Calculated properties

triclinic PtZr3S4Se2Te2 [P1]
functional: r²SCAN+D3(BJ)
bulk modulus: 30 GPa

BaMgTe2 [R3m]
functional: MACE-MPA-0 (machine-learned potential)
lowest optical phonon at the zone centre (negative if imaginary): 63.85 cm⁻¹

rhombohedral Mg3ZnS3Se [R3m], lattice fixed to that of CdMg3S3Se
functional: HSE
calculated band gap: 3.07 eV

A15 Nb3Ge [Pm-3n], uniaxial strain ∥ [110]: +1.5%, transverse dimensions constant
functional: HSE
calculated band gap: 0.00 eV
measured: unstrained Nb3Ge (Pm-3n): band gap = 0 eV (a metal, no gap)

orthorhombic NiCuAg8 [Cmmm]
functional: PET-OMAD-S (machine-learned potential)
remark: without LO-TO splitting
highest zone-center phonon frequency: 211 cm-1

A15 Nb3Pt [Pm-3n]
functional: GGA-PBEsol
bulk modulus: 225 GPa

LiNi2Si [Fm-3m]
functional: HSE12s+SOC
lowest optical phonon at the zone centre (negative if imaginary): 192.4 cm⁻¹

tetragonal AlScCu2S4 [I-42m]
functional: r²SCAN
mean electron effective mass: 1.14 m_e

cubic AlAsO4 [F-43m]
functional: B3PW91
calculated smallest direct gap: 6.430 eV

trigonal Ti2TaSiC4 [P3m1], -2.4% [0001] uniaxial strain
functional: LDA
calculated band gap: 0.00 eV

NiAs-type TiAs [P63/mmc], pressurized to 4 GPa
functional: GGA-PBEsol
phonon-limited resistivity at 300 K: 36.2 μΩ cm

tetragonal ordered Sc0.875Ga0.125N [I4/mmm]
functional: GGA-PBEsol
volume: 11.0 Å³/atom

orthorhombic Ga5PAs3Sb [Imm2]
functional: sX-LDA
calculated band gap: 0.78 eV

SrZn2Ge2 [P-3m1]
functional: LDA
formation energy: -0.23 eV/atom

tetragonal ZnCu2Br4 [P-42m]
functional: r²SCAN
formation energy: -0.74 eV/atom

CoPt3 [Pm-3m], -3% biaxial strain in the (001) plane
functional: MEAM (force field)
lowest optical phonon at the zone centre (negative if imaginary): 118.1 cm⁻¹